First-principles data

Task: estimate the r²SCAN+rVV10 result for SnTe (tin telluride) in I4/m.
Answer: ΔH_f -0.22 eV per atom
In the lab, SnTe (NaCl structure (B1), Fm-3m) shows a formation enthalpy of -61.2 kJ/mol, or -0.317 eV/atom (298 K).

Task: estimate the r2SCAN result for Cu1 Fe1 Pd6 in Fm-3m.
Answer: ΔH_f -0.09 eV per atom

Q: What does r2SCAN give for In1 Mn1 Pd4 in Cmcm?
A: The ΔH_f is -0.49 eV per atom.

Task: estimate the HSE06 result for TiSi2O6 in C2/c.
Answer: ΔH_f -2.99 eV per atom

Q: What does r²SCAN+rVV10 give for Cd8 Se1 Te7 in F-43m?
A: The ΔH_f is -0.54 eV per atom.

Task: estimate the r²SCAN+rVV10 result for Cl1 Mo1 Se1 in P-1.
Answer: ΔH_f -0.94 eV per atom

Task: estimate the HSE06 result for Al2 Be1 C4 Si2 in P6_3/mmc.
Answer: ΔH_f -0.14 eV per atom

Q: What does r2SCAN give for C32 Co8 Li7 O32 Tl1 in R3m?
A: The ΔH_f is -0.82 eV per atom.

Q: What does r2SCAN give for Ga2S3 (gallium(III) sulfide) in I-4?
A: The ΔH_f is -0.81 eV per atom.
Experimentally, Ga2S3 (Cc) has a formation enthalpy of -1.07 eV/atom (298 K, thermochemical tables).

Q: What does r²SCAN+rVV10 give for In1 La1 S4 Sr1 in Pnma?
A: The ΔH_f is -1.89 eV per atom.

Q: What does r2SCAN give for Al1 Cr3 O6 in R3?
A: The ΔH_f is -2.64 eV per atom.

Task: estimate the r2SCAN result for Y2Ir5B2 in R-3m.
Answer: ΔH_f -0.81 eV per atom